Benchmark for BaAlGeH (P3m1)

Lattice constant c: calculated: PBEsol 5.092 Å | experiment: 5.212 Å (295 K, powder X-ray diffraction); 5.216 Å (300 K, diffraction)
Highest zone-center phonon (calculated without LO-TO splitting): calculated: PET-MAD-S 1.6 (machine-learned potential) 1305 cm⁻¹; r²SCAN 1322 cm⁻¹; PBEsol 1244 cm⁻¹; PBE+D3(BJ) 1271 cm⁻¹; PET-OMAD-S (machine-learned potential) 1229 cm⁻¹ | experiment: 1250 cm⁻¹ (powder, infrared and inelastic neutron scattering)
Volume: calculated: MS2 21.31 Å³/atom; CHGNet 0.3.0 (machine-learned potential) 21.99 Å³/atom; PBEsol 20.65 Å³/atom; PET-MAD-S 1.6 (machine-learned potential) 21.53 Å³/atom; LDA 20.11 Å³/atom; PBE 21.75 Å³/atom; BLYP 23.34 Å³/atom; PET-MAD-S 1.6+D3(BJ) (machine-learned potential) 21.14 Å³/atom; revPBE 22.42 Å³/atom; RPBE 22.63 Å³/atom; r²SCAN 21.52 Å³/atom; PET-OMAD-S (machine-learned potential) 20.75 Å³/atom; HSE06 21.38 Å³/atom; r2SCAN+rVV10 21.23 Å³/atom | experiment: 21.32 Å³/atom (300 K, diffraction)
Lattice constant a: calculated: PBEsol 4.328 Å | experiment: 4.345 Å (powder diffraction); 4.345 Å (300 K, diffraction)